Task: estimate the DFT (r2SCAN) result for Mg6MnAs2 (P3) (remark: doubtful).
Answer: volume 20.6 Å³ per atom

Task: estimate the AM05 result for LaTaN2O (Fmmm) (starting from orthorhombic Fmmm).
Answer: formation energy -2.15 eV per atom

Task: estimate the DFT (r2SCAN) result for Sc2CoAlO6 (R3).
Answer: hole mass (harmonic mean over directions) 3.608 m_e

Q: What does PET-OMAD-S (machine-learned potential) give for In5P2Bi2Sb (C2) (-0.75% biaxial strain in the (001) plane)?
A: The volume is 31.3 Å³ per atom.

Task: estimate the DFT (PBEsol) result for Hg2CdSeTe2 (P3m1).
Answer: volume 32.6 Å³ per atom

Q: What does GAM give for NbCo3Si2 (P4/mmm)?
A: The density of states within about 0.2 eV of the Fermi level is 0.580 states/eV per atom, the spin polarisation near the Fermi level is 16.38 % and the largest spin moment on one atom is 0.534 μB.

Q: What does rev-vdW-DF2 give for SnZnO2 (P21/m)?
A: The formation energy is -1.34 eV per atom.

Task: estimate the DFT (PBEsol) result for ZnAl2SnN4 (P1).
Answer: volume 11.9 Å³ per atom

Task: estimate the HSEsol result for HfTiZr2Ta4Ge4 (P4mm).
Answer: calculated band gap 0.00 eV

Task: estimate the BEEF-vdW result for ScPdLiAl (I-4m2).
Answer: calculated band gap 0.00 eV

Q: What does DFT (PBEsol) give for RhCoPtAl (Pmmm) (120° spin-spiral state)?
A: The mean distance to the nearest neighbour is 2.590 Å.

Q: What does DFT (r2SCAN) give for Cr2Co3Ir3 (Fmmm) (+0.75% axial strain in the [100] direction) (remark: doubtful)?
A: The density of states within about 0.2 eV of the Fermi level is 0.747 states/eV per atom, the spin polarisation near the Fermi level is -47.67 % and the largest spin moment on one atom is 2.711 μB.

Q: What does DFT (LDA) give for AuZn5 (F-43m) (remark: doubtful: it includes the strain energy of another functional's geometry)?
A: The energy relative to the Cmmm structure is 67.91 meV/atom.

Q: What does DFT (LDA) give for Pb2CdO2I2 (C2/m)?
A: The calculated band gap is 1.96 eV.

Q: What does rev-vdW-DF2 give for U2RhTl8 (P4/mmm)?
A: The net magnetic moment is 0.41 μB per atom.

Q: What does BEEF-vdW give for Cd2FeHgTe4 (Pmm2) (+2.25% axial strain along [010] at fixed cross-section)?
A: The calculated band gap is 0.00 eV.

When In2Te5 (phase not stated) is measured, the formation enthalpy is -175.3 kJ/mol (298.15 K).
Task: estimate the r2SCAN+rVV10 result for In2Te5 (Cmc21).
Answer: formation energy -0.30 eV per atom

Q: What does DFT (PBEsol) give for RhCo2Ni (Pmm2) (+0.75% biaxial strain in the (001) plane)?
A: The volume is 11.5 Å³ per atom.

Q: What does SevenNet-0 (machine-learned potential) give for Ge2Mg2STe3 (P4/mmm) (remark: without LO-TO splitting)?
A: The highest zone-center phonon frequency is 244 cm⁻¹.

When Cu2HgGeS4 (I-42m) at ambient pressure is measured, the volume is 19.84 Å³/atom (diffraction).
Q: What does DFT (r2SCAN) give for wurtzite-stannite Cu2HgGeS4 (Pmn21) (at 12 GPa)?
A: The volume is 17.7 Å³ per atom.

Q: What does BEEF-vdW give for SnCu3O4 (Pmm2)?
A: The density of states within about 0.4 eV of the Fermi level is 0.663 states/eV per atom, the spin polarisation near the Fermi level is -11.74 % and the largest spin moment on one atom is 0.177 μB.

Task: estimate the vdW-DF2 result for Zn5SeTe4 (I-4m2).
Answer: hole mass (harmonic mean over directions) 0.133 m_e

Task: estimate the SevenNet-l3i5 (machine-learned potential) result for Au2Ag3 (P2/m) (remark: without LO-TO splitting).
Answer: highest zone-center phonon frequency 149 cm⁻¹

In the lab, unstrained U2BiN2 (I4/mmm) shows a volume of 19.37 Å³/atom (diffraction).
Task: estimate the DFT (r2SCAN) result for U2BiN2 (I4/mmm) ((001)-plane biaxial strain: +1.6%).
Answer: volume 19.7 Å³ per atom

Task: estimate the rVV10 result for CTe2 (Pbcn) (at 0.5 GPa) (remark: without LO-TO splitting).
Answer: highest zone-center phonon frequency 1058 cm⁻¹

Q: What does revTPSS give for Cd7S3Te4 (R3m)?
A: The calculated smallest direct gap is 0.192 eV.

Q: What does DFT (r2SCAN) give for Ta2W2Ir (I4/mmm)?
A: The elastic constant C33 is 420.4 GPa, the elastic constant C44 is 92.75 GPa and the Poisson's ratio (Hill average) is 0.375.

Task: estimate the DFT (r2SCAN) result for Hf4GaS8 (F-43m).
Answer: density 6.143 g/cm³, mean distance to the nearest neighbour 2.458 Å, lattice constant a 10.40 Å and mean distance from the Hf site to its 6 nearest neighbours 2.562 Å

Q: What does DFT (PBEsol) give for Ag2MnGeS4 (I-4) (moments aligned in the same direction)?
A: The net magnetic moment is 0.62 μB per atom.

Task: estimate the MACE-MPA-0 (machine-learned potential) result for ScU3Cu8Si8 (I4mm) (ε_biax = +4.5% in the (001) plane, all other strains zero).
Answer: energy relative to the unstrained cell 46.76 meV/atom and mean in-plane stress, positive in tension 9.546 GPa

Q: What does DFT (LDA) give for CoSb2O6 (P-31m)?
A: The net magnetic moment is 0.33 μB per atom.

Q: What does PET-OMat-S (machine-learned potential) give for Nb4W5Co (P4/mmm)?
A: The shear modulus (Hill average) is 63.08 GPa, the Young's modulus (Hill average) is 173.5 GPa, the elastic constant C11 is 332.3 GPa, the elastic constant C12 is 198.8 GPa, the elastic constant C13 is 172.4 GPa and the elastic constant C33 is 338.2 GPa.